Calculations on the (001) surface of PuSb (Fm-3m) (15.3 Å film) with LDA (VWN) yield a net magnetic moment of 2.51 μB/atom. Calculations on a (100) film of FePd2Cu (about 8 Å thick ({110} on the underlying tetragonal axes), with Zn for the outermost Cu) with PBEsol yield a net magnetic moment of 0.92 μB/atom. With PBEsol, we obtain for Ag3Al4Co4CuNi4 (Immm, orthorhombic) a net magnetic moment of 0.22 μB/atom. Calculations on a (001)-oriented film of Ni4O5Zn (about 7 Å thick ({110} on the underlying cubic axes), with Mn for the outermost Ni) with PBEsol+U yield a net magnetic moment of 1.40 μB/atom. Calculations on a CoCu2Ru(110) slab (P4/mmm, tetragonal) (8.8 Å film) with HSE06 yield a net magnetic moment of 0.87 μB/atom. Calculations on WFePt2 (I4/mmm) with LDA yield a net magnetic moment of 0.47 μB/atom. Calculations on Co3Mn (I4/mmm, tetragonal) with HSE06 yield a net magnetic moment of 2.30 μB/atom. When Co0.75Mn0.25 (alloy, Fm-3m) is measured, the saturation moment per atom is 0.5 μB (magnetisation). Calculations on a sheet of VSnPtS6 (Cm) (1 layer) with r2SCAN+D3(BJ) yield a net magnetic moment of 0.11 μB/atom. Calculations on Co6Ni3Cu (Amm2) with HSE06 yield a net magnetic moment of 1.43 μB/atom. Calculations on a GeSmTi(100) slab (I4/mmm, tetragonal) (4.0 Å film) with PBEsol yield a net magnetic moment of 2.38 μB/atom. With BEEF-vdW, we obtain for a (100) film of SrCo2Ga2 (about 10 Å thick, with Sn for the outermost Ga) a net magnetic moment of 0.12 μB/atom. With HISS, we obtain for a Fe2Ni2PdPt(110) slab (P4/mmm, tetragonal) (11.1 Å film) (remark: doubtful: the cells may be in different spin or electronic states, so their differences needn't come from the stated change) a net magnetic moment of 1.48 μB/atom. With PBEsol, we obtain for the (110) surface of HfMnIrRh (F-43m) (6.6 Å film) a net magnetic moment of 1.07 μB/atom. With vdW-DF, we obtain for Ni4Pt5 (C2/m, monoclinic) a net magnetic moment of 0.49 μB/atom. With PBEsol, we obtain for CoPtCu12 (R-3) (remark: not the ground state) a net magnetic moment of 0.08 μB/atom. Calculations on beta-YF3-type F3Gd with HSEsol yield a net magnetic moment of 1.75 μB/atom. Experimentally, it has a saturation moment per atom of 1.75 μB (powder, 2 K, VSM magnetometry). Calculations on Fe4Pd2Pt3 (Fmm2, orthorhombic) with HISS (remark: doubtful: the cells may differ in a second way, such as a distortion that only some of them made, so their differences needn't come from the stated change) yield a net magnetic moment of 1.64 μB/atom. With PBEsol+SOC, we obtain for AmClO (P4/nmm, tetragonal) a net magnetic moment of 1.88 μB/atom. Calculations on a CuNi8(110) slab (I4/mmm, tetragonal) (10.4 Å film) with r2SCAN yield a net magnetic moment of 0.65 μB/atom. With HSE06, we obtain for a Fe5Ni(010) slab (C2/m, monoclinic) (7.3 Å film) (remark: not the ground state) a net magnetic moment of 2.64 μB/atom. With r2SCAN, we obtain for PrAlH6 (R-3m) a net magnetic moment of 0.25 μB/atom. With PBEsol, we obtain for an inverse Heusler CoGeMn2(110) slab (F-43m, cubic) (4.0 Å film) (remark: doubtful: the run may have ended in a false, metastable or unconverged electronic or spin state) a net magnetic moment of 2.00 μB/atom. With PBEsol, we obtain for Rh6NiAl5 (Cmmm) a net magnetic moment of 0.07 μB/atom. Calculations on a Fe4Hf5Zn(110) slab (P4/mmm, tetragonal) (6.6 Å film) with HSE06 yield a net magnetic moment of 0.31 μB/atom.